Simulation summary

WMoSTe₃ (No. 8), two-dimensional structure, 2L by HSE06@PBE → theoretical band gap 1.18 eV
Al, (311)-oriented film, thickness: approx. 11 Å by optB86b-vdW → theoretical band gap 0.00 eV
fcc La (Fm-3m) by PBEsol → theoretical band gap 0.00 eV [observed: band gap 0 eV (a metal, no gap)]
MoO₃-II by WC → theoretical band gap 1.75 eV [observed: MoO3 (orthorhombic alpha-MoO3, Pnma): band gap 3.2 eV]
B2 LaZn, (110) facet, 5.3-Å-thick slab by r²SCAN → theoretical band gap 0.00 eV [observed: bulk LaZn (B2, Pm-3m): band gap 0 eV (a metal, no gap)]
matlockite-type BaFCl by HSE06@PBE → theoretical band gap 6.86 eV
Fe₅PtNi₄ (No. 47), (110) facet, 4.2-Å-thick slab by PBE → theoretical band gap 0.00 eV
InGaScAlO₆ (No. 8) by mBJ → theoretical band gap 4.42 eV
antifluorite Li2Se (Fm-3m), (111) surface, 10.3 Å film by PBE → theoretical band gap 3.25 eV
InScN2 (P3m1), (11-20) surface, 5.3 Å film by PBEsol → theoretical band gap 0.93 eV
rock-salt AgBr by HSE06 → theoretical band gap 2.04 eV [observed: band gap 2.68 eV (0 K, indirect)]
tetragonal GeO₂, (101) facet, 4.8-Å-thick slab by GLLB-SC → theoretical band gap 6.25 eV [observed: bulk GeO2 (rutile, P42/mnm): optical gap 5.35 eV (direct-allowed transition)]